In experiments on Ge0.8Si0.2 (diamond, random alloy, Fd-3m), the band gap is 0.85 eV (300 K). Within r2SCAN+rVV10, tetragonal Ge₄Si (I4₁/a) is found to have a calculated energy band gap of 0.7 eV.